First-principles data

When Cu3Nb2O8 (P-1) is measured, the ordered moment is 0.69 μB (triclinic, polar helicoidal magnetic phase, powder, for Cu, 1.6 K). Within r2SCAN+D3(BJ)-ATM, Cu3Nb2O8 [P-1, no. 2] (remark: not the ground state) is found to have a maximum spin magnetic moment on a single atom of 0.682 μB.
Within LDA, a hafnium dopant on a scandium site in ScSi2TaO8 [I-4, no. 82] (1/4 substitution) is found to have a net spin magnetic moment per cell of 1 μB and a maximum spin magnetic moment on a single atom of 0.102 μB.
A selenium dopant on a silicon site in thortveitite (scandium pyrosilicate) (1/8 substitution) was studied in r²SCAN, where its energy of substitution equals 8.89 eV.
Within GGA-PBEsol, magnesium germanium nitride [I-42d, no. 122] is found to have a bulk modulus of 155 GPa.
A neutral missing titanium atom in Ba2Ti2O5 [P4/mmm, no. 123] (36-atom cell, chemical potentials of the pure elements) was studied in optB88-vdW (remark: doubtful: it includes the strain energy of another functional's geometry), where its ΔE_f equals 3.28 eV.
A (11-20)-oriented surface of KGdS2 [R-3m, no. 166] (4.0 Å thick) was studied in r²SCAN, where its surface energy per unit area equals 0.60 J m-2.
Cs2Fe4Sb3P [Amm2, no. 38] was studied in PET-OMat-S (machine-learned potential), where its volume equals 25.0 Å^3/atom.
A (11-20)-oriented surface of Ca2LaAg2Ge2 [R-3m, no. 166] (9.1 Å thick) was studied in r²SCAN, where its surface energy per unit area equals 0.93 J m-2.
A neutral Te-on-Se antisite (site 4 of 8) in a sheet of Mo5Se8Te2 (30-atom cell) was studied in HSE06@PBE (remark: doubtful), where its E_vac − E_CBM equals 3.39 eV.
Within r2SCAN+D4, the (11-20) surface of CaAg2Se2 [P-3m1] (6.4 Å film) is found to have an E_vac − E_CBM of 3.57 eV.
A neutral Sr vacancy (site 3 of 7) in BaSr15 [P4/mmm] (32-atom cell, Sr-rich) was studied in r2SCAN+SOC (remark: doubtful: it includes the strain energy of another functional's geometry), where its ΔE_f equals 1.17 eV.
A (1 0 0)-oriented surface of Sc2CoSi2 [P4/mbm, no. 127] (6.1 Å thick) was studied in HSE06, where its workfunction equals 3.34 eV.
Within r2SCAN+SOC, a (0 0 1)-oriented surface of MgScPt [Pnma, no. 62] (8.3 Å thick) is found to have a density of states N(E) averaged over approximately E_F ± 0.2 eV of 0.640 states/eV per atom.
La2Y2Sn2O [I4/mmm, no. 139] was studied in GGA-PBEsol, where its theoretical band gap equals 0.00 eV.
Within GGA-PBEsol, a (1 1 0)-oriented surface of TiMnIrGe [F-43m, no. 216] (10.5 Å thick) is found to have an average nearest-neighbor distance of 2.524 angstrom, a film thickness t from the outermost nuclear positions of 8.777 angstrom and a minimum atomic pair distance r_min of 2.477 angstrom.
Within r²SCAN, a (11-20)-oriented surface of RbMnVBr6 [P312, no. 149] (6.7 Å thick) is found to have a maximum spin magnetic moment on a single atom of 4.468 μB.
Within MACE-MPA-0+D3(BJ) (machine-learned potential), RbBiH [P-1, no. 2] is found to have a volume of 30.5 Å^3/atom.
Within GGA-PBEsol, a neutral selenium interstitial in Be2CdZn2Se5 [R3m, no. 160] (cell size N_atoms = 40) is found to have a theoretical max. energy gap near E_F of 1.402 eV and a theoretical energy separation between the highest filled and lowest empty states of 1.402 eV.
Within r2SCAN+rVV10, a cesium dopant on a barium site (site 1 of 2) in Ba2WO5 [Pnma, no. 62] (1/8 substitution) is found to have a net spin magnetic moment per cell of 1 μB and a maximum spin magnetic moment on a single atom of 0.253 μB.
Within r2SCAN+SOC, a (1 1 0)-oriented surface of CoNiCuAl [F-43m, no. 216] (4.0 Å thick) is found to have a magnetic moment of 0.41 Bohr magnetons per atom.
Within vdW-DF, an aluminum dopant on a manganese site in ilmenite-type sodium manganese trichloride (1/6 substitution) is found to have a net spin magnetic moment per cell of 24 μB and a maximum spin magnetic moment on a single atom of 4.433 μB.
CaLa2Bi9 [P4/mmm] was studied in GGA-PBEsol, where its density of states N(E) averaged over approximately E_F ± 0.4 eV equals 0.529 states/eV per atom.
Within r²SCAN, In3Ga2Te3Se2 [I4/mmm] is found to have a density of states N(E) averaged over approximately E_F ± 0.2 eV of 0.402 states/eV per atom.
A (1 0 1)-oriented surface of Ta3WRu2 [P4/mmm, no. 123] (9.0 Å thick) was studied in HISS, where its theoretical band gap equals 0.00 eV.